Calculated properties

Experimentally, Ir (Fm-3m) has a product of resistivity and mean free path of 3.8 10⁻¹⁶ Ω m² (film, 295 K, by Fuchs' model, Fuchs-Sondheimer fit of resistivity against thickness).
Q: What does RPBE give for iridium (at 3 GPa)?
A: The density of states within about 0.2 eV of the Fermi level is 0.975 states/eV per atom, the mean Fermi velocity is 7.508 10⁵ m/s, the Drude plasma energy (mean over directions) is 10.37 eV and the resistivity times mean free path, ρλ (mean over directions) is 3.745 10⁻¹⁶ Ω m².